Computed values

Ba2Au5As3 [P-4m2], neutral Kr interstitial, 30-atom cell, from the pure elements / r²SCAN / formation energy 3.16 eV
Co1 Ru1 Si2 Ti2 [Pmn2₁] / HSE06 / electronic DOS in a window of about ±0.4 eV centered on the Fermi energy 0.440 states/eV per atom
O4 Se1 Sr1(001) surface [I4₁/a], 12.1 Å film / HSE03 (remark: doubtful: it includes the strain energy of another functional's geometry) / surface energy σ 0.38 J m⁻²
Ag3 Cu3 Sb2 Sn2 [Pm] / r²SCAN / K_0 79 GPa
Pd2NiF8 [C2/m], (100) surface, 8.9 Å film / r²SCAN (remark: not the ground state; doubtful) / near-E_F spin polarization 21.96 %
Sr2PtNiO6 [R-3], Ba substituting for Sr, 1 in 6 / HSE06 (remark: doubtful: it includes the strain energy of another functional's geometry) / substitutional energy -0.35 eV
Ag8 In2 Sn1(100) surface [C2/m], 14.3 Å film / LDA / E_vac − E_F 4.46 eV
Pt(311) surface, 3.5 Å film / r²SCAN / calculated band gap 0.00 eV [measured: bulk Pt (Fm-3m): band gap = 0 eV (a metal, no gap)]
Ca2 Ga4 Sr1 Zn5 [C2] / HSE06 / V/N 20.0 Å³ per atom
Cu1 Ga2 Te4 [P4̄2m], neutral Te vacancy defect, 28-atom cell / HISS / electronic DOS in a window of about ±0.4 eV centered on the Fermi energy 0.314 states/eV per atom
Ba3Cu2Fe2O5Se2 [I4/mmm], neutral Se vacancy, 28-atom cell / HSE06 (remark: not the ground state) / electronic DOS in a window of about ±0.4 eV centered on the Fermi energy 0.129 states/eV per atom / near-E_F spin polarization -67.53 % / cell spin magnetic moment 19.99 μ_B / largest on-site spin moment 4.064 μ_B
Ag2 Cr3 S8 Ta1 [R3̄m], neutral Cr vacancy defect, 28-atom cell / r²SCAN / mean radial displacement of the defect's first coordination shell (positive outward) 0.116 angstrom / maximum host-atom displacement Δr_max 0.254 angstrom
B8 AlAs / SCAN / electronic DOS in a window of about ±0.4 eV centered on the Fermi energy 0.183 states/eV per atom
Ca1 La2 Mg5 [C2/m], neutral La vacancy defect, 32-atom cell, from the pure elements / PBEsol / formation energy 1.77 eV
Mg2 Pd1 Sc1(110) surface [F4̄3m], 4.7 Å film / v2-sregTM / E_vac − E_F 3.80 eV
Co2 Ni2 Pt1, thin film exposing the (001) face, about 8 Å thick ({110} on the underlying tetragonal axes), with Pd for the outermost Co / OFR2 / E_vac − E_F 4.36 eV
ordered In₂S₀.₅SeTe₁.₅ [Cm], Bi substituting for Te (site 1 of 3), 1 in 9 / SOGGA (remark: doubtful: it includes the strain energy of another functional's geometry) / substitutional energy 0.72 eV
B4 Re1 U1(010) surface [Cmmm], 4.6 Å film / r²SCAN / electronic DOS in a window of about ±0.2 eV centered on the Fermi energy 0.665 states/eV per atom
Cu3Au-type Ni₃In / LDA / net magnetization 0.16 μB per atom
I6 Pd1 Rb2(101) surface [I4/m], 19.0 Å film / BLYP / IP 5.27 eV
Pt8In2P [P4/mmm], neutral In-on-Pt antisite (site 3 of 3), 33-atom cell, from the pure elements / PBEsol / formation energy 0.66 eV
Au4 Ca2 Ga3 Mg1 [P4̄m2], neutral antisite Au on the Ga sublattice (4-fold site), 30-atom cell / LDA / electronic DOS in a window of about ±0.4 eV centered on the Fermi energy 0.429 states/eV per atom
Ga1 Rh1 Sb1 [F4̄3m] / PET-OMat-S (machine-learned potential) / K_0 104 GPa
Li1 Mg1 Pd6 Sr6 [C2/m] / vdW-DF2 (remark: doubtful: it includes the strain energy of another functional's geometry) / ΔH_f -0.75 eV/atom
As4 Ga6 N1 P1 [Cm], neutral antisite As on the Ga sublattice (site 4 of 6), 36-atom cell / B3LYP / calculated widest DOS gap near the Fermi level E_F 1.469 eV / calculated occupied-unoccupied gap 1.469 eV
B1 Co6 Ta2 [Fm3̄m] / HSE06 / largest on-site spin moment 0.955 μ_B
nevskite (BiSe), Si substituting for Bi (site 2 of 3), 5.56% Si / BEEF-vdW (remark: doubtful: the moment doesn't fit the electron count, so bands are partly filled on this k-mesh) / cell spin magnetic moment 0.767 μ_B / largest on-site spin moment 0.089 μ_B
Ba2SeTe [P4/mmm], (110) surface, 16.9 Å film / HISS+SOC / electron affinity χ 2.33 eV
stannite Cu₂ZnGeSe₄, Na substituting for Ge, 1 in 4 / HSE06 / calculated widest DOS gap near the Fermi level E_F 0.514 eV [measured: undoped Cu2ZnGeSe4 (phase not stated): band gap = 1.63 eV (direct)]
Ga1 Ni8 Pt2(110) surface [C2/m], 3.5 Å film / HSE06 / E_vac − E_F 4.52 eV
Ag1 Hf1 Zn1(110) surface [I4mm], 10.8 Å film / LDA (VWN) / electronic DOS in a window of about ±0.2 eV centered on the Fermi energy 0.710 states/eV per atom
Al2 Co3 Mo3 [R32], Pb substituting for Al, 1 in 8 / PBEsol / electronic DOS in a window of about ±0.4 eV centered on the Fermi energy 0.920 states/eV per atom